DFT results

TiSn<sub>4</sub>S<sub>5</sub>Se<sub>5</sub> (Cm, monoclinic)
functional: rVV10
remark: doubtful: the gap is so narrow that the bands may be crossed or inverted
theoretical band-gap energy: 0.13 eV

TiSnSb (Fddd), (100) surface, 8.2 Å film
functional: DFT (r2SCAN)
theoretical band-gap energy: 0.00 eV

MoTe<sub>2</sub> (P-6m2, hexagonal), ultrathin sheet, 2L
functional: EV93
theoretical band-gap energy: 1.09 eV
expt.: MoTe2 (P63/mmc): optical gap 1.07 eV (film, 2 layers, room-temperature photoluminescence)

YNi2Cu (R-3m), (11-20) surface, 6.1 Å film
functional: DFT (r2SCAN)
theoretical band-gap energy: 0.00 eV

CeFe2P2 (I4/mmm, tetragonal), (100) face, thickness t = 3.8 Å
functional: hybrid DFT (HSE06)
theoretical band-gap energy: 0.00 eV

FeTi<sub>2</sub>Si<sub>2</sub>(010) surface (C2/m, monoclinic), 7.5 Å thick film
functional: mBEEF
theoretical band-gap energy: 0.00 eV

Fe<sub>2</sub>Pd<sub>8</sub>Au, (001) slab, roughly 12 angstroms thick, using the ordered phase's crystallographic axes, outermost palladium atoms replaced by platinum
functional: HSE12s
theoretical band-gap energy: 0.00 eV

NbFeNi<sub>2</sub>(100) surface (I4/mmm, tetragonal), 9.0 Å thick film
functional: hybrid DFT (HSE06)
theoretical band-gap energy: 0.00 eV